| compound | symmetry | case | method | remark | result | observed |
|---|---|---|---|---|---|---|
| hexagonal ZrReS2Se2 | P-6m2 | - | PBEsol | - | density of states within about 0.2 eV of the Fermi level 0.495 states/eV per atom | - |
| CrVS4 | Cmmm | on the lattice of CrMnS4 | PBE | - | net moment 0.51 μB/atom | - |
| TiNbRu4IrAl3 | Amm2 | -2.25% biaxial strain in the (100) plane | PET-OMAD-S (machine-learned potential) | - | volume 13.6 Å³/atom | - |
| WMo3S8 | P-6m2 | - | WC | - | hole mass (harmonic mean over directions) 0.714 m_e | - |
| orthorhombic TaFe | Cmmm | - | PBEsol | - | density of states within about 0.4 eV of the Fermi level 0.889 states/eV per atom; largest spin moment on one atom 1.617 μB | - |
| baddeleyite-type HfO2 | - | under biaxial strain of -2% in the (001) plane | PET-OMat-S (machine-learned potential) | - | volume 11.4 Å³/atom | unstrained HfO2 (P21/c): volume 11.53 Å³/atom (diffraction) |
| tetragonal Zr2NSe | P4/mmm | at the lattice parameters of Zr2NS | MS2 | - | density of states within about 0.2 eV of the Fermi level 0.522 states/eV per atom; mean Fermi velocity 7.798 10⁵ m/s | - |
| cubic Lu3Co6Ge2 | Im-3m | - | PBE | - | energy of formation -0.42 eV/atom | - |
| cubic Pt3Hg | Pm-3m | under biaxial strain of -0.8% in the (111) plane | SCAN | - | volume 15.9 Å³/atom | - |
| In6TeS5 | - | 2D sheet, uniaxial strain ε_xx = -1.5%, x ∥ shortest lattice vector | HSE06@PBE | doubtful | ionization energy 6.82 eV | - |
| CdCl2-type NiCl2 | R-3m | under biaxial strain of -2% in the (0001) plane | vdW-DF-C09 | without LO-TO splitting | top optical phonon 275 cm-1 | - |
| SnGeTe2 | R-3m | +1% biaxial strain in the (11-20) plane | MACE-MPA-0 (machine-learned potential) | - | volume 30.1 Å³/atom | - |
| monoclinic SrZn2N2 | P2/m | -1.6% strain applied along the [100] axis | optB88-vdW | - | volume 15.0 Å³/atom | - |
| trigonal InGaS2 | P-3m1 | (0001) plane strained biaxially by +1.5%, remaining dimensions unchanged | PBE+D3(BJ) | - | mean distance to the nearest neighbour 2.457 Å; shortest distance from Ga to its first shell of neighbours 2.404 Å; longest distance from Ga to its first shell of neighbours 2.632 Å | - |
| wurtzite ZnO | - | - | PBE | doubtful | mean electronic relative permittivity 5.559 | electronic permittivity 3.7 |
| tetragonal HgGaSeTe | P4/mmm | - | r2SCAN | - | density of states within about 0.2 eV of the Fermi level 0.344 states/eV per atom; mean Fermi velocity 8.891 10⁵ m/s | - |